{"compound": "In4BN4As", "space_group": "R3m, No. 160", "system": "at p = 1 GPa", "method": "PBEsol", "density of states within about 0.2 eV of the Fermi level [states/eV per atom]": 0.182}
{"compound": "MoAu3Ni", "space_group": "C2/c, No. 15", "method": "r²SCAN", "mean distance from the Au site to its 12 nearest neighbours [Å]": 2.825}
{"compound": "C3H7NO2", "space_group": "P-1, No. 2", "system": "at p = 2 GPa", "method": "LC-ωPBE", "calculated smallest direct gap [eV]": 13.53}
{"compound": "Na2PbZn2S4", "space_group": "C2/m, No. 12", "method": "HSE06", "volume [Å³ per atom]": 23.9}
{"compound": "ordered ScSb0.5As0.25P0.25", "space_group": "P-3m1, No. 164", "method": "MACE-MPA-0 (machine-learned potential)", "elastic constant C44 [GPa]": 70.03, "Poisson's ratio (Hill average)": 0.238, "longitudinal speed of sound in a polycrystal [km/s]": 5.285, "transverse speed of sound in a polycrystal [km/s]": 3.100, "elastic Debye temperature [K]": 363.2}
{"compound": "thortveitite-type In2Si2O7", "system": "at p = 3 GPa", "method": "HSE06", "calculated band gap [eV]": 4.87}
{"compound": "C4N5S3", "space_group": "P-1, No. 2", "system": "at p = 6 GPa", "method": "r2SCAN+rVV10", "volume [Å³ per atom]": 11.2, "observed": "C4N5S3 (P-1) at ambient pressure: volume = 14.26 Å³/atom (293 K, diffraction)"}
{"compound": "MgMnSe2", "space_group": "P-4m2, No. 115", "system": "(001) plane strained biaxially by -1%", "method": "AM05", "electron effective mass [electron masses]": 1.68}
{"compound": "Hf2TiCrN4", "space_group": "Imma, No. 74", "system": "ordered Imma structure with 46% unlike-atom pairs", "method": "MACE-MPA-0 (machine-learned potential)", "volume [Å³ per atom]": 10.4}
{"compound": "Li2RuO3", "space_group": "C2/m, No. 12", "method": "PBEsol", "volume [Å³ per atom]": 8.4}
{"compound": "ordered Sc0.4In0.4Ga0.2N", "space_group": "R-3m, No. 166", "method": "r²SCAN", "formation energy [eV per atom]": -0.84}
{"compound": "Rb2ZrI3Br3", "space_group": "R-3m", "method": "HSE06", "lattice constant a [Å]": 8.134, "lattice constant c [Å]": 39.12, "density [g/cm³]": 3.923, "mean distance to the nearest neighbour [Å]": 2.991, "shortest distance from Rb to its first shell of neighbours [Å]": 3.788, "longest distance from Rb to its first shell of neighbours [Å]": 4.918}
{"compound": "ordered Mg0.5Cd0.25Zn0.25Se", "space_group": "I-42m, No. 121", "method": "PET-OMat-S (machine-learned potential)", "bulk modulus [GPa]": 48}
{"compound": "Pt2VTeSe5", "space_group": "Cm", "method": "HSE06", "magnetic moment [μB per atom]": 0.11}
{"compound": "ZrIr8", "space_group": "I4/mmm, No. 139", "method": "LAK", "density of states within about 0.2 eV of the Fermi level [states/eV per atom]": 1.069}
{"compound": "LaNi2Ga", "space_group": "P63/mmc, No. 194", "method": "HSE06", "calculated band gap [eV]": 0.00}
{"compound": "C24H28N2O4", "space_group": "C2/c", "system": "at 2 GPa", "method": "optB88-vdW", "hole mass (harmonic mean over directions) [m_e]": 2.562}
{"compound": "ordered GaSe0.625S0.375", "space_group": "P3m1, No. 156", "system": "at p = 2 GPa", "method": "HSE06+D3", "calculated smallest direct gap [eV]": 2.026}
{"compound": "C8H6I4", "space_group": "P-1, No. 2", "system": "at p = 6 GPa", "method": "HSE06+D3(BJ)", "calculated smallest direct gap [eV]": 3.107, "hole mass (harmonic mean over directions) [m_e]": 0.719}
{"compound": "V3Se", "space_group": "I-42m, No. 121", "method": "r²SCAN", "volume [Å³ per atom]": 13.6}
{"compound": "CrMoC2", "space_group": "P-6m2", "method": "r²SCAN", "volume [Å³ per atom]": 9.3}
{"compound": "Be2HgSSe2", "space_group": "Cmc21", "method": "r²SCAN", "shear modulus (Hill average) [GPa]": 38.66, "Young's modulus (Hill average) [GPa]": 98.54, "Poisson's ratio (Hill average)": 0.275, "longitudinal speed of sound in a polycrystal [km/s]": 4.634, "transverse speed of sound in a polycrystal [km/s]": 2.583}
{"compound": "ordered Hf0.75Zr0.25P", "space_group": "P3m1, No. 156", "method": "BEEF-vdW", "calculated band gap [eV]": 0.00}
{"compound": "Ga3Sb2", "space_group": "R-3m, No. 166", "method": "HSE06", "volume [Å³ per atom]": 22.9}
{"compound": "LaNa2BiS4", "space_group": "P-1, No. 2", "system": "-1% uniaxial deformation along [001]", "method": "r²SCAN", "calculated smallest direct gap [eV]": 2.995}
{"compound": "ordered Si0.5Sn0.5", "space_group": "P63mc, No. 186", "method": "LDA", "elastic constant C44 [GPa]": 34.61, "Poisson's ratio (Hill average)": 0.231, "Vickers hardness (empirical estimate) [GPa]": 6.559, "longitudinal speed of sound in a polycrystal [km/s]": 5.132, "transverse speed of sound in a polycrystal [km/s]": 3.036, "elastic Debye temperature [K]": 338.6}
{"compound": "MgAu2SiS2Se2", "space_group": "C2, No. 5", "method": "PBEsol", "hole mass (harmonic mean over directions) [m_e]": 0.982, "shear modulus (Hill average) [GPa]": 13.78, "Young's modulus (Hill average) [GPa]": 35.91, "Poisson's ratio (Hill average)": 0.303, "longitudinal speed of sound in a polycrystal [km/s]": 2.799}
{"compound": "CH5NSe2", "space_group": "Pc, No. 7", "system": "at p = 4 GPa", "method": "HSE06+D3", "volume [Å³ per atom]": 11.9}
{"compound": "Sr2Sb2O7", "space_group": "C2/m, No. 12", "method": "HSE06", "calculated smallest direct gap [eV]": 4.423, "hole mass (harmonic mean over directions) [m_e]": 2.138}
{"compound": "ZnPb2Sn2Te5", "space_group": "R3m, No. 160", "method": "vdW-DF-C09", "formation energy [eV per atom]": -0.30}
{"compound": "ScPt5As", "space_group": "P4/mmm", "method": "MACE-MPA-0 (machine-learned potential)", "lowest optical phonon at the zone centre (negative if imaginary) [cm⁻¹]": 74.67}
{"compound": "C7H8Cl2O4", "space_group": "C2, No. 5", "method": "TASK", "remark": "doubtful", "electron effective mass [electron masses]": 6.47}